Simulation summary

compound; symmetry; system; functional; remark; result; expt.
TaWMo6; Pm; -1% biaxial strain in the (001) plane; AM05; -; density of states within about 0.2 eV of the Fermi level 0.540 states/eV per atom; -
Ge3Sn; #225; -; DFT (PBEsol); -; volume 20.2 Å³ per atom; -
Bi4SeTe5; -; two-dimensional structure, uniaxial ΔL/L0 = +2.4% along the in-plane direction orthogonal to a shortest lattice vector; HSE06@PBE; -; electron affinity 4.45 eV; -
K4Ag2AsBi; #38; -; DFT (PBEsol); -; calculated smallest direct gap 1.161 eV; -
IrHfSi2; #31; -; DFT (PBE); -; "density 11.51 g/cm³; mean distance to the nearest neighbour 2.550 Å; lattice constant a 4.038 Å; lattice constant b 5.772 Å; lattice constant c 5.284 Å; mean distance from the Hf site to its 15 nearest neighbours 3.062 Å"; -
GaAgTeSe; #6; -; DFT (PBEsol); -; energy of formation -0.18 eV per atom; -
AlAuCu2; #225; -; DFT (PBEsol); without LO-TO splitting; top optical phonon 241 cm⁻¹; -
SnSiC2; #186; -; PBEsol0; -; calculated band gap 3.14 eV; -
MoWSi4; #65; (100) biaxial strain, ε = +3%; DFT (LDA); without LO-TO splitting; top optical phonon 401 cm⁻¹; -
TaRuO4; #65; -; DFT (PBEsol); -; "density of states within about 0.2 eV of the Fermi level 0.649 states/eV per atom; spin polarisation near the Fermi level -16.67 %"; -
NiPtCoFe; #25; -; PET-OMat-S (machine-learned potential); -; energy of formation -0.08 eV per atom; -
Si2GeO6; C2; -3% biaxial strain in the (001) plane; CHGNet 0.3.0 (machine-learned potential); -; "energy relative to the unstrained cell 4.884 meV/atom; mean in-plane stress, positive in tension -1.866 GPa"; -
HgSnSe2; #187; -; DFT (LDA); doubtful: it includes the strain energy of another functional's geometry; energy of formation -0.05 eV per atom; -
C11b WSi2; -; -1.5% biaxial strain parallel to (001), zero out-of-plane strain; DFT (r2SCAN); -; density of states within about 0.2 eV of the Fermi level 0.070 states/eV per atom; -
elpasolite YLiCs2Cl6; -; -; DFT (r2SCAN); -; mean electron mass 1.41 electron masses; -
AlBSb2; #187; -; PBE+D3(BJ); -; "density 5.278 g/cm³; mean distance to the nearest neighbour 2.314 Å; lattice constant a 3.759 Å; lattice constant c 28.93 Å; mean distance from the Sb site to its 3 nearest neighbours 2.467 Å"; -
NbZrGe2Si2; #5; -; MACE-MPA-0 (machine-learned potential); without LO-TO splitting; top optical phonon 327 cm⁻¹; -
Al2LuLaO6; #121; -; PBE0@PBE; -; calculated band gap 6.35 eV; -
Sc3Ga2AlN6; Cm; +0.8% biaxial strain in the (100) plane; DFT (PBE); -; static permittivity 13.8; -
SiSn; Imm2; -; GFN1-xTB (tight binding); -; volume 27.1 Å³ per atom; -
GaIn2As3; #44; -; DFT (PBE); -; "lattice constant a 4.266 Å; lattice constant b 12.80 Å; lattice constant c 6.043 Å; density 5.273 g/cm³; mean distance to the nearest neighbour 2.559 Å; shortest distance from As to its first shell of neighbours 2.499 Å"; -
GaInN2; #122; -; WC; -; calculated band gap 0.34 eV; In0.5Ga0.5N (alloy, wurtzite, P63mc): band gap = 1.75 eV (film, 295 K, optical absorption)
InH2F; #123; (001) biaxial strain, ε = -0.5%; PET-MAD-S 1.6 (machine-learned potential); -; volume 14.9 Å³ per atom; -
Zr2Ge2TeO; #99; pressure: 2.5 GPa; DFT (PBE); doubtful: the average over energy may be far from the value at the Fermi level itself, and can even change the other way; density of states within about 0.2 eV of the Fermi level 0.166 states/eV per atom; -